PBE+U predicts that SrCoSn2O6 (C2/c) has a heat of formation of -2.15 eV/atom. Experiment gives CuSbSe2 (Pnma) a formation enthalpy of -98.4 kJ/mol (at 298 K, by electromotive force measurements). SevenNet-0 (machine-learned potential) gives CuSbSe2 (R3m) a heat of formation of -0.12 eV/atom. PBE0@PBE gives SnSiO4 (Pmma) a calculated band gap of 5.01 eV. PBEsol predicts that Al3 As2 Sb1 (I4̄m2) (remark: doubtful) has a ⟨ε_∞⟩ of 10.72 and a mean long-wavelength refractive index of 3.274.